Crystal & Symmetry & Case & Functional & Remark & Result & measured \\
\hline
tetragonal BaCaF4 & I4_1/amd & - & PET-MAD-S 1.6 (machine-learned potential) & - & shear modulus (VRH average) 23.47 GPa; polycrystalline Young's modulus (Hill) 63.39 GPa; elastic constant C11 119.7 GPa; elastic constant C12 53.84 GPa; elastic constant C13 48.92 GPa; elastic constant C33 97.57 GPa & - \\
NbIrZn & P-62m & - & PBEsol & - & bulk modulus B 227 GPa & - \\
In2AlBP4 & I-42m & - & r2SCAN & - & maximum phonon frequency at Γ (simulation cell) 594.4 1/cm & - \\
rhombohedral Ta2BeNb3 & R-3m & - & PBEsol+DMFT & - & largest screened d-shell local moment in the paramagnetic phase 0.114 μB; largest instantaneous d-electron local moment 1.734 μB; quasiparticle mass renormalization 1.058 & - \\
BaNi3Zn2 & P6/mmm & - & rev-vdW-DF2 & - & E_form -0.19 eV/atom & - \\
anti-CdI2-type dititanium oxide & P-3m1 & - & PBEsol & - & density of states N(E) averaged over approximately E_F ± 0.2 eV 0.363 states/eV per atom; mean Fermi velocity ⟨v_F⟩ 3.699 10⁵ m/s & - \\
orthorhombic TaNb2Pt3Al6 & Cmmm & - & HSE06 & - & density of states N(E) averaged over approximately E_F ± 0.4 eV 0.354 states/eV per atom; maximum phonon frequency at Γ (simulation cell) 345.2 1/cm & - \\
orthorhombic CoAl3 & Cmcm & - & SevenNet-0 (machine-learned potential) & - & cell volume per atom 13.8 Å3/atom & - \\
cubic Ti3PbB & Pm-3m & - & HSE06 & - & Hill-averaged Poisson ratio 0.243; longitudinal sound velocity v_l (polycrystalline) 5.836 km s⁻¹; isotropic aggregate V_S 3.399 km s⁻¹; elastic-constant Debye temperature T_D 445.1 K & - \\
trigonal Hg4Zn2S3Se3 & P3m1 & biaxially strained by -2.25% in the (0001) plane, cell otherwise fixed & HSE06 & - & calculated bandgap energy 0.43 eV & - \\
tetragonal YCuMnGe2 & I-4m2 & +0.75% uniaxial strain parallel to [110] & HSE06 & without LO-TO splitting & highest optical phonon frequency at Γ 258 1/cm & - \\
RuCuAl2 & P63mc & - & LAK & doubtful & density of states N(E) averaged over approximately E_F ± 0.2 eV 0.439 states/eV per atom & - \\
trigonal Mg3Zn5S7Se & P3m1 & - & PBEsol & - & harmonic average of the effective mass of holes over crystal directions 0.441 m_0; shear modulus (VRH average) 25.31 GPa; polycrystalline Young's modulus (Hill) 67.50 GPa; elastic constant C11 104.9 GPa; elastic constant C12 53.02 GPa & - \\
rhombohedral magnesium germanium nitride (MgGeN2) & R-3m & biaxially strained by -1% in the (10-10) plane & HSE06 & - & calculated lowest direct band-gap energy E_dir 4.376 eV & MgGeN2 (Pna21): band gap = 4.28 eV (film, optical transmittance) \\
tetragonal Au2Sn & I4/mmm & - & r2SCAN & - & bulk modulus B 96 GPa & - \\
KMg2Cd2P3 & R-3m & - & PBEsol & - & E_form -0.45 eV/atom & - \\
Pd3In & Pm-3m & - & SG4 & - & density of states N(E) averaged over approximately E_F ± 0.2 eV 0.832 states/eV per atom; mean Fermi velocity ⟨v_F⟩ 3.499 10⁵ m/s & - \\
orthorhombic Ga3BNSb3 & Amm2 & - & PBEsol & without LO-TO splitting & highest optical phonon frequency at Γ 612 1/cm & - \\
InAl4P5 & I-4m2 & - & LDA & - & E_form -0.52 eV/atom & - \\
cubic Ti2WZn & Fm-3m & - & PET-OMat-S (machine-learned potential) & - & cell volume per atom 15.8 Å3/atom & - \\
trigonal GaSbSSe2 & P3m1 & - & r2SCAN+D3(BJ) & doubtful: the gap is so narrow that the bands may be crossed or inverted & calculated bandgap energy 0.14 eV & - \\
NbRu3 & P63/mmc & on the lattice of WRu3 & PBEsol & - & density of states N(E) averaged over approximately E_F ± 0.2 eV 1.319 states/eV per atom & - \\
trigonal InGa3Te3S & P3m1 & - & HSE06+D3 & - & cell volume per atom 30.0 Å3/atom & - \\
trigonal LiLuSTe & P3m1 & - & HSE06 & - & a-axis length 4.139 Å; length of lattice vector c 6.910 Å; ρ 5.533 g/cm3; ⟨d_NN⟩ 2.554 Å & - \\
tetragonal Ba2AgAu4As3 & P-4m2 & keeping the Ba2AgAu4Sb3 lattice & HSE06 & - & density of states N(E) averaged over approximately E_F ± 0.2 eV 0.262 states/eV per atom & - \\
monoclinic TeSe2 & C2 & - & optB88-vdW & doubtful: it relaxed to a cell whose proportions differ from the given one's by over 8% & calculated bandgap energy 0.34 eV & - \\
BaIrPdO6 & P312 & -1.6% biaxial strain in the (0001) plane & r2SCAN & - & lowest optical phonon frequency at Γ (imaginary shown as negative) 87.05 1/cm & - \\
rock salt titanium carbide & - & -0.75% uniaxial strain parallel to [001] & PET-MAD-S 1.6 (machine-learned potential) & without LO-TO splitting & highest optical phonon frequency at Γ 490 1/cm & - \\
tetragonal Ta3Cr & P4/mmm & - & rSCAN & doubtful: a missing or small moment may come from starting with too little spin, or none & density of states N(E) averaged over approximately E_F ± 0.2 eV 1.260 states/eV per atom; mean Fermi velocity ⟨v_F⟩ 4.703 10⁵ m/s & - \\
tetragonal YAlSi & P4/nmm & - & PBEsol & - & calculated bandgap energy 0.00 eV & - \\
tetragonal ZrIr2Pt & P4/mmm & - & LDA & doubtful: it includes the strain energy of another functional's geometry & E_form -0.83 eV/atom & - \\
tetragonal VCo3Al2 & P4/mmm & +1.2% uniaxial strain parallel to [001] & LDA & - & magnetic moment per atom 0.12 Bohr magnetons per atom & - \\